NbHf4S10 (C2/m)
functional: rVV10
volume: 22.1 Å^3/atom

Ni3La2Si2 (C2/m)
functional: PBEsol
volume: 17.3 Å^3/atom
expt.: Ni3La2Si2 (P21/c): volume = 18.65 Å³/atom (293 K, diffraction)